With DFT (r2SCAN), we obtain for MgNi$_{2}$Al [#225] a ρ of 5.586 g/cm^3, a mean NN distance of 2.535 Å, an a-axis length of 5.854 Å and a min. NN distance for Ni of 2.535 Å.
With DFT (r2SCAN), we obtain for La$_{2}$Ru$_{2}$CPb$_{2}$ [#12] a calculated energy gap of 0.00 eV.
Calculations on C$_{4}$H$_{4}$N$_{8}$ [#14] (under 2 GPa pressure) with HISS (remark: doubtful) yield a directionally averaged hole effective mass (harmonic mean) of 3.459 m_e.
In the lab, Cs2SnCl6 (Fm-3m) shows a volume of 30.97 Å³/atom (diffraction). With LAK, we obtain for vacancy-ordered double perovskite Cs2SnCl6 [Fm-3m] a volume of 31.0 Å^3/atom.
Calculations on Ti$_{3}$SiO [#221] with SevenNet-0 (machine-learned potential) yield a volume of 12.9 Å^3/atom.
With PET-OMAD-S (machine-learned potential), we obtain for TiPbSe [P4/nmm] a lowest q = 0 optical phonon frequency ν$_{opt}$ (minus sign if imaginary) of -27.63 cm-1.
With DFT (PBEsol), we obtain for SrCaIrRh$_{3}$ [#160] a ΔE$_{f}$ of -0.29 eV atom⁻¹.
Calculations on LaY$_{2}$Co$_{4}$Ga$_{2}$ [#12] with DFT (PBEsol) yield a net spin moment of 0.08 Bohr magnetons per atom.
Calculations on K$_{5}$AgO$_{2}$Se [#123] (-1% uniaxial strain parallel to [001]) with hybrid DFT (HSE06) yield an average electron effective mass of 0.59 m_e.
With hybrid DFT (HSE06), we obtain for Mg5Pd4Pt [P4/mmm] (remark: doubtful) a N(E) within ~0.2 eV of E$_{F}$ of 0.230 states/eV per atom.
With PBEsol+DMFT, we obtain for Fe2PtAl3 [P4/mmm] a maximum long-time d-shell magnetic moment in the paramagnetic phase of 0.338 Bohr magnetons, a maximum short-time (τ = 0) d-shell moment of 1.635 Bohr magnetons and a mass enhancement m*/m of 1.439.
Calculations on HgInAsSe [#160] (shear strain of +1.12% between the [1-100] and [11-20] directions) with hybrid DFT (HSE06) yield a calculated lowest direct bandgap of 0.197 eV.
When unstrained ZnS (2H, P63mc) is measured, the band gap is 3.91 eV (2 K, gap at Gamma). Calculations on wurtzite zinc sulfide (shear strain of +1.2% between the [1-100] and [11-20] directions) with PBEsol+D3(BJ) yield a calculated energy gap of 1.96 eV.
Calculations on Mg$_{2}$ZrGeN$_{4}$ [#10] with DFT (r2SCAN) yield a ρ of 5.280 g/cm^3, a mean NN distance of 2.147 Å, an a-axis length of 5.364 Å, a lattice constant b of 3.088 Å, a length of lattice vector c of 5.426 Å and a β angle of the conventional unit cell of 110.0 deg.
With PET-MAD-S 1.6+D3(BJ) (machine-learned potential), we obtain for NS$_{3}$F [#7] a volume of 20.3 Å^3/atom.
With PET-OMat-S (machine-learned potential), we obtain for CrPt$_{2}$Al [#123] (same cell size and shape as CrPt$_{2}$Ga) a bulk modulus of 158 GPa.
With DFT (r2SCAN), we obtain for perovskite potassium nickel trifluoride an average electron effective mass of 2.35 m_e.
Calculations on W2RuCo5 [Amm2] (-3% uniaxial strain along [010]) with DFT (LDA) yield a calculated energy gap of 0.00 eV.
With SevenNet-0 (machine-learned potential), we obtain for SmSeF [R-3m] a ΔE$_{f}$ of -2.70 eV atom⁻¹.
Calculations on PbHg$_{4}$Se$_{2}$Te$_{3}$ [#12] with v2-sregTM yield a N(E) within ~0.2 eV of E$_{F}$ of 0.332 states/eV per atom.
Calculations on CePt [#221] with AM05 (remark: doubtful: the run may have ended in a false, metastable or unconverged electronic or spin state) yield a net spin moment of 0.00 Bohr magnetons per atom.
With PET-MAD-S 1.6 (machine-learned potential), we obtain for CsHgTlCl$_{6}$ [#149] a lowest q = 0 optical phonon frequency ν$_{opt}$ (minus sign if imaginary) of 30.91 cm-1.
With HSE06+BSE, we obtain for LaYTa2O8 [P2] (remark: doubtful) an E$_{b}$^exc of the direct-exciton ground state of 0.980 eV and an index of refraction n at a wavelength of 589 nm accounting for electron-hole attraction of 2.176.
With DFT (r2SCAN), we obtain for Y6FeAs2 [P-62m] (remark: doubtful) a volume of 25.1 Å^3/atom.
With DFT (r2SCAN), we obtain for ScY$_{6}$GaN$_{8}$ [#156] a directionally averaged hole effective mass (harmonic mean) of 0.349 m_e and a median energy of optical transitions of 5.864 eV.
Calculations on BaMg$_{2}$P$_{2}$O$_{8}$ [#147] (ε$_{biax}$ = -3% in the (0001) plane) with rSCAN yield a calculated lowest direct bandgap of 5.601 eV.
With DFT (r2SCAN), we obtain for Ca2LaNbO6 [P21/c] (-0.5% uniaxial strain along [001]) an average electron effective mass of 1.17 m_e.
With DFT (PBEsol), we obtain for MgAgAlSe$_{3}$ [#8] an average electron effective mass of 0.14 m_e.
Calculations on CoAuPd$_{4}$Sn$_{6}$ [#164] with SG4 yield a calculated energy gap of 0.00 eV.
Calculations on Ba3SrZn2O6 [C2] with DFT (r2SCAN) yield a volume of 17.0 Å^3/atom.
Calculations on Y$_{4}$S$_{3}$O$_{4}$ [#38] (under 3 GPa pressure) with hybrid DFT (HSE06) yield a calculated lowest direct bandgap of 3.261 eV.
With PET-OMAD-S (machine-learned potential), we obtain for Ba$_{2}$Au$_{2}$Zn [#12] (ε$_{biax}$ = +1.6% in the (001) plane) a volume of 29.6 Å^3/atom.